Simulation summary

Crystal; Space group; experiment; Method; Result
CrFeZnO₄ spinel; Imma; -; r2SCAN, quasi-harmonic to first order; "mean linear thermal expansion coefficient at 300 K from r2SCAN 5.4 ppm/°C; mean αL (r²SCAN, 300–1000 K) 6.9 ppm/°C; average Grüneisen parameter at 300 K (r2SCAN) 1.01; r2SCAN thermal pressure coefficient at 300 K 3.04 MPa/K"
Ca₃Li₄Si₂N₆; C2/m; -; r2SCAN, quasi-harmonic to first order; "mean linear thermal expansion coefficient at 300 K from r2SCAN 12.1 ppm/°C; mean αL (r²SCAN, 300–1000 K) 14.5 ppm/°C; average Grüneisen parameter at 300 K (r2SCAN) 1.43; r2SCAN thermal pressure coefficient at 300 K 3.70 MPa/K"
Fe3Ni2; R-3m; -; r2SCAN, quasi-harmonic to first order; "mean linear thermal expansion coefficient at 300 K from r2SCAN 10.8 ppm/°C; mean αL (r²SCAN, 300–1000 K) 11.5 ppm/°C; average Grüneisen parameter at 300 K (r2SCAN) 1.71; r2SCAN thermal pressure coefficient at 300 K 5.84 MPa/K"
orthorhombic perovskite yttrium scandate; -; -; r2SCAN, quasi-harmonic to first order; "mean linear thermal expansion coefficient at 300 K from r2SCAN 7.7 ppm/°C; mean αL (r²SCAN, 300–1000 K) 9.0 ppm/°C; average Grüneisen parameter at 300 K (r2SCAN) 1.49; r2SCAN thermal pressure coefficient at 300 K 3.96 MPa/K"
GaNbO4; C2/m; -; r2SCAN, quasi-harmonic to first order; "mean linear thermal expansion coefficient at 300 K from r2SCAN 3.9 ppm/°C; mean αL (r²SCAN, 300–1000 K) 5.1 ppm/°C; average Grüneisen parameter at 300 K (r2SCAN) 0.88; r2SCAN thermal pressure coefficient at 300 K 2.16 MPa/K"
ScInTe₃ (scandium indium telluride); R3m; -; r2SCAN+rVV10, quasi-harmonic to first order; "mean linear thermal expansion coefficient at 300 K from r2SCAN 10.4 ppm/°C; mean αL (r²SCAN, 300–1000 K) 10.7 ppm/°C; average Grüneisen parameter at 300 K (r2SCAN) 0.75; r2SCAN thermal pressure coefficient at 300 K 0.91 MPa/K; αa (300 K, r2SCAN) 9.5 ppm/°C; αb (300 K, r2SCAN) 9.5 ppm/°C"
C15 Ni₂Sc; -; -; r2SCAN, quasi-harmonic to first order; "mean linear thermal expansion coefficient at 300 K from r2SCAN 11.0 ppm/°C; mean αL (r²SCAN, 300–1000 K) 11.8 ppm/°C; average Grüneisen parameter at 300 K (r2SCAN) 1.72; r2SCAN thermal pressure coefficient at 300 K 5.02 MPa/K"
Y₂CdN (yttrium cadmium nitride); Cmcm; -; r2SCAN, quasi-harmonic to first order; "mean linear thermal expansion coefficient at 300 K from r2SCAN 11.15 ppm/°C; mean αL (r²SCAN, 300–1000 K) 12.0 ppm/°C; average Grüneisen parameter at 300 K (r2SCAN) 1.48; r2SCAN thermal pressure coefficient at 300 K 2.81 MPa/K"
ilmenite-type magnesium metagermanate; R3̄; linear thermal expansion coefficient = 7.77 10⁻⁶/K (333 K, X-ray powder diffraction); r2SCAN, quasi-harmonic to first order; "mean linear thermal expansion coefficient at 300 K from r2SCAN 7.3 ppm/°C; mean αL (r²SCAN, 300–1000 K) 9.2 ppm/°C; average Grüneisen parameter at 300 K (r2SCAN) 1.31; r2SCAN thermal pressure coefficient at 300 K 3.92 MPa/K"
Ca2Pd2In; C2/c; -; r2SCAN, quasi-harmonic to first order; "mean linear thermal expansion coefficient at 300 K from r2SCAN 14.7 ppm/°C; mean αL (r²SCAN, 300–1000 K) 15.2 ppm/°C; average Grüneisen parameter at 300 K (r2SCAN) 1.55; r2SCAN thermal pressure coefficient at 300 K 2.72 MPa/K"
L21 GaFeCo₂; -; -; r2SCAN, quasi-harmonic to first order; "mean linear thermal expansion coefficient at 300 K from r2SCAN 10.57 ppm/°C; mean αL (r²SCAN, 300–1000 K) 11.7 ppm/°C; average Grüneisen parameter at 300 K (r2SCAN) 1.83; r2SCAN thermal pressure coefficient at 300 K 6.10 MPa/K"
copper barium tin selenide; Ama2; -; r2SCAN, quasi-harmonic to first order; "mean linear thermal expansion coefficient at 300 K from r2SCAN 15.4 ppm/°C; average Grüneisen parameter at 300 K (r2SCAN) 1.22; r2SCAN thermal pressure coefficient at 300 K 1.83 MPa/K; αa (300 K, r2SCAN) 18.0 ppm/°C; αb (300 K, r2SCAN) 18.0 ppm/°C; αc (300 K, r²SCAN) 10.1 ppm/°C"
Y3PbC; Pm-3m; -; r2SCAN, quasi-harmonic to first order; "mean linear thermal expansion coefficient at 300 K from r2SCAN 9.22 ppm/°C; mean αL (r²SCAN, 300–1000 K) 10.0 ppm/°C; average Grüneisen parameter at 300 K (r2SCAN) 1.39; r2SCAN thermal pressure coefficient at 300 K 2.26 MPa/K"
Co; Fm-3m; "linear thermal expansion coefficient = 12.3 10⁻⁶/K (β (fcc), polycrystal, 293 K, β-phase retained at room temperature); Co (P63/mmc): Grüneisen parameter = 1.87 (expansion)"; r2SCAN, quasi-harmonic to first order; "mean linear thermal expansion coefficient at 300 K from r2SCAN 8.54 ppm/°C; mean αL (r²SCAN, 300–1000 K) 9.0 ppm/°C; average Grüneisen parameter at 300 K (r2SCAN) 1.47; r2SCAN thermal pressure coefficient at 300 K 5.24 MPa/K"
B20 cobalt monosilicide; -; linear thermal expansion coefficient = 11.1 10⁻⁶/K (293 to 1073 K); r2SCAN, quasi-harmonic to first order; "mean linear thermal expansion coefficient at 300 K from r2SCAN 8.7 ppm/°C; mean αL (r²SCAN, 300–1000 K) 9.8 ppm/°C; average Grüneisen parameter at 300 K (r2SCAN) 1.86; r2SCAN thermal pressure coefficient at 300 K 6.20 MPa/K"